DFT results

gadolinium rhenium silicide (GdRe₄Si₂) in P4₂/mnm by PBE+U -> volume per atom 16.3 A^3/atom
tungsten molybdenum oxide (W₂MoO₉) in Cmmm, -0.75% strain applied along the [001] axis by PBEsol -> volume per atom 14.9 A^3/atom
InGaNAs in R3m by PET-MAD-S 1.6 (machine-learned potential) -> volume per atom 19.0 A^3/atom
MgTiS3 in P4mm by vdW-DF-C09 -> volume per atom 23.2 A^3/atom
Sn2GeTe3 in P-3m1, -2% biaxial strain in the (11-20) plane by r2SCAN -> volume per atom 29.7 A^3/atom
SnGeO₄ in Pnc2 by PBEsol -> volume per atom 10.6 A^3/atom
lacunar spinel V₄GaSe₈ in F-43m by r2SCAN -> volume per atom 20.4 A^3/atom [experiment: volume = 20.02 Å³/atom (diffraction)]
3R-TaS2 in R3m, at 2 GPa by LDA -> volume per atom 17.5 A^3/atom [experiment: TaS2 (Fmm2) at ambient pressure: volume = 35.06 Å³/atom (diffraction)]
indium gallium arsenide (In₂GaAs₃) in P3m1 by PBEsol -> volume per atom 26.4 A^3/atom
magnesium zinc oxide (Mg₃ZnO₄) in Cm by LDA -> volume per atom 10.9 A^3/atom
CdZn5S6 in R3m, +1% uniaxial strain along [0001] by MACE-MPA-0 (machine-learned potential) -> volume per atom 21.2 A^3/atom
copper zinc tin sulfide (Cu₂ZnSnS₄) in I-42m, -0.8% strain applied along the [001] axis by revPBE+D3(BJ) -> volume per atom 19.3 A^3/atom [experiment: unstrained Cu2ZnSnS4 (I-4): volume = 20.02 Å³/atom (293 K, diffraction)]
strontium ruthenium tin oxide (Sr₂RuSnO₆) in I4/m, +1.6% equibiaxial strain in (001) by PBEsol -> volume per atom 12.9 A^3/atom
ScPb2BiO6 in Amm2 by MACE-MPA-0 (machine-learned potential) -> volume per atom 15.4 A^3/atom
matlockite (PbFCl) by PBEsol -> volume per atom 19.8 A^3/atom [experiment: volume = 20.31 Å³/atom (diffraction)]
SnPtSSe₃ in Pm by PBE+D3(BJ) -> volume per atom 21.8 A^3/atom
Sn₂S₃Se in P3m1, +1% equibiaxial strain in (0001) by PBE+D3(BJ) -> volume per atom 23.6 A^3/atom
tantalum niobium nitride (Ta₅NbN₃) in Cm, +1% equibiaxial strain in (001) by r2SCAN -> volume per atom 13.5 A^3/atom
ZnSiN2 in P3m1, +1.2% biaxial strain in the (0001) plane by PBEsol -> volume per atom 10.6 A^3/atom
cubic lead magnesium tungstate by PBEsol -> volume per atom 12.5 A^3/atom [experiment: Pb2MgWO6 (Pnma): volume = 12.90 Å³/atom (diffraction)]
WSSe in R3m, +1.5% equibiaxial strain in (0001) by PBE+D3(BJ) -> volume per atom 18.9 A^3/atom
Zn6AlSn in R-3m by PET-OMAD-S (machine-learned potential) -> volume per atom 16.9 A^3/atom
W₈SiCN₆ in Fmm2, -1% strain applied along the [100] axis by PET-MAD-S 1.6 (machine-learned potential) -> volume per atom 10.8 A^3/atom
hafnium tungsten molybdenum nitride (HfWMo₂N₄) in P2/m, at 8 GPa by PET-MAD-S 1.6 (machine-learned potential) -> volume per atom 10.2 A^3/atom